Simulation summary

Tl2S3 (R-3m, no. 166) | r2SCAN+rVV10 | ρ_calc: 7.22 g/cm³ | energy relative to the most stable decomposition products: 125 meV/atom | E_coh: 2.93 eV/atom
Na2SnF6 (P42/mnm) | r²SCAN | electron Fröhlich coupling constant α: 4.47 | large electron polaron binding energy: 212.3 meV | electron large-polaron effective mass: 2.114 m_e | Fröhlich coupling constant for holes: 12.94 | clamped-ion dielectric constant ε∞ for polaron modeling: 1.90 | static dielectric constant ε0 in the Fröhlich polaron model: 4.4
NiMn2VP2 (Pmc21, no. 26) | r²SCAN | net magnetic moment μ: 0.00 μB/atom
ikunolite (Bi4S3) (R-3m, no. 166) | r2SCAN+D4 | incompressibility: 32 GPa
WMgSr2O6 (I4/m, no. 87) | HSE | calculated min. direct gap: 4.58 eV | ρ_calc: 6.45 g/cm³ | energy relative to the most stable decomposition products: -46 meV/atom [experiment: band gap = 3.6 eV (powder, diffuse reflectance)]
SnCu3 (P63/mmc, no. 194) | anisotropic Eliashberg theory in r2SCAN | r2SCAN superconducting critical temperature from the anisotropic Eliashberg equations: 0.0 K [experiment: SnCu3 (phase not stated): superconducting temperature = 1.31 K]
Ag2InBSe4 (I-4) | r²SCAN | net magnetic moment μ: 0.00 μB/atom
Au5Pd5Mn2(001) (C2/m, no. 12) | r2SCAN+rVV10 | surface energy σ: 1.73 J m⁻²
CuMn3La2Ge4 (P-4m2, no. 115) | r²SCAN | elongation of the Wulff polyhedron: 1 | flatness of the equilibrium crystal shape: 1.41 | Wulff-averaged surface energy: 1.03 J m⁻² | formation energy E_f of 5 nm NPs: -0.455 eV/atom
Sc3YO6 (P21/m, no. 11) | HSE | calculated min. direct gap: 4.26 eV
Cd2GeSe4 (I-42m, no. 121) | HSE | calculated min. direct gap: 2.37 eV | calculated Eg^SOC: 2.23 eV | ρ_calc: 5.01 g/cm³ | energy relative to the most stable decomposition products: 11 meV/atom
Zr8Ge7WO32 (I-4, no. 82) | r²SCAN | incompressibility: 226 GPa
Sn2Zn2AsP3 (C2, no. 5) | HSE | p-type Fermi surface complexity factor calculated with the HSE06 hybrid functional: 1.3 | smallest principal hole effective mass (HSE06): 0.27 m_e | largest principal hole effective mass (HSE06): 0.85 m_e | minimum vertical separation between the two highest valence bands near the VBM (HSE06): 0.03 eV | assured hole Fermi surface complexity factor (HSE06): 1.3 | assured valence-band density of states effective mass at the HSE06 level: 0.49 m_e
Ga2Ni2Sr (I4/mmm, no. 139) | r²SCAN | net magnetic moment μ: 0.00 μB/atom
δ-Ni3Ta | r²SCAN | incompressibility: 244 GPa
columbite Ta2CdO6 | r2SCAN+rVV10 | modulus of rigidity (G): 62 GPa | Young's modulus (Y): 165 GPa
CsSmS2 (R-3m) | r2SCAN+rVV10 (remark: 4f moments left out) | net magnetic moment μ: 0.00 μB/atom
Ti2Sn3 (Cmce), (111) surface | r²SCAN | vacuum work function: 4.48 eV
RuZnO4 (P2/c, no. 13), Zn_i | r²SCAN (remark: may include the filling of a band) | interstitial zinc binding energy: 2.14 eV | intercalation voltage for one added Zn atom: 1.07 V
rutile TaO2 | r²SCAN | ΔEf: -2.81 eV/atom
Ga2BeSm2O7(111) (P-421m, no. 113) | r²SCAN (remark: may be polar) | surface energy σ: 1.39 J m⁻²
TlHg8 (I4/mmm, no. 139) | r2SCAN+rVV10 | ΔEf: -0.03 eV/atom
In31WP32 (P-43m, no. 215) | r2SCAN+rVV10 | net magnetic moment μ: 0.00 μB/atom
Cd7CaO8 (Fmm2, no. 42) | the study of doping limits (r2SCAN, against HSE06's band edges) | n-type doping limit below the conduction band minimum: -1.98 eV | E_pin(p-type) − E_VBM: 0.33 eV
VCa2O3(10-12) (P-3m1, no. 164) | r2SCAN+U | adsorption energy of NH3 at a cation site: -0.70 eV
Re3Fe13 (Amm2), (211) surface | r²SCAN | surface energy σ: 2.88 J m⁻²
X2-Y2SiO5 | DD-r2SCANH with spin-orbit coupling | excess of the smallest direct bandgap over the fundamental bandgap at the DD-r2SCANH level: 0.00 eV
Na2BeSe2 (Ibam) | r2SCAN+rVV10 | net magnetic moment μ: 0.00 μB/atom
Nb8SrO14 (Pbam, no. 55), H_i | a hydrogen-like model (on r2SCAN's band mass) (remark: a hydrogen-like estimate) | donor ionisation energy EC − ED calculated with HSE06: 0.03 eV | HSE06-calculated depth ΔE of the deepest defect level from the closer of Ec and Ev: 0.03 eV
Y2SbSe (R-3m, no. 166) | r2SCAN+rVV10 | ΔEf: -1.73 eV/atom
Y3N2 (R-3m) | r2SCAN+rVV10 | ρ_calc: 5.34 g/cm³ | energy relative to the most stable decomposition products: 32 meV/atom | E_coh: 6.12 eV/atom | DOS at the Fermi level: 0.39 per eV per atom
β-Mg2P2O7 (C2/m, no. 12) | r²SCAN | elongation of the Wulff polyhedron: 1.49 | flatness of the equilibrium crystal shape: 1.36 | fractional area of the dominant set of symmetry-equivalent faces on the Wulff polyhedron: 65 % | Wulff-averaged surface energy: 0.71 J m⁻² | formation energy E_f of 5 nm NPs: -2.708 eV/atom | sphericity of the Wulff shape: 0.826